As measured, unstrained O4TaY (P2/c) has a volume of 12.25 Å³/atom (diffraction). Calculations on O₄TaY (space group #119) (biaxially strained by +1.6% in the (001) plane) with DFT (PBEsol) yield a mean atomic volume of 14.8 Å³ per atom.

With PBE+D3(BJ), we obtain for NbS₂Se₂Sn (space group #187) (P = 6 GPa) a mean atomic volume of 19.4 Å³ per atom.

With PBE+D3(BJ), we obtain for Bi₂Se₃ (space group #62) (biaxially strained by -3% in the (010) plane) an energy difference ΔE with respect to the unstrained lattice of 10.99 meV per atom and a mean in-plane stress σ∥ (positive = tensile) of -2.167 GPa.

Calculations on ScGe2SbTe5 (space group P3m1) with GLLB-SC yield an electron effective mass m* of 0.58 mₑ.

Calculations on Ba₃Nb₄Pb₃S₁₆ (space group #12) with DFT-LDA yield a calculated minimum direct band gap of 1.506 eV.

With PET-MAD-S 1.6 (machine-learned potential), we obtain for AlAsNP (space group #160) a softest optical mode frequency at q = 0 (negative if unstable) of -173.5 cm^-1.

With PET-OMAD-S (machine-learned potential), we obtain for ordered In₀.₂₅Al₀.₇₅N (space group #8) a mean atomic volume of 11.6 Å³ per atom.

With PET-OMat-S (machine-learned potential), we obtain for Hg2Cd5S6Te (space group R3m) an E_f of -0.45 eV atom⁻¹.